CH4NaO7P2Sm (P21/c): theory against experiment

Volume: calculated: r²SCAN+rVV10 10.32 Å³/atom | lab: 10.53 Å³/atom (100 K, diffraction)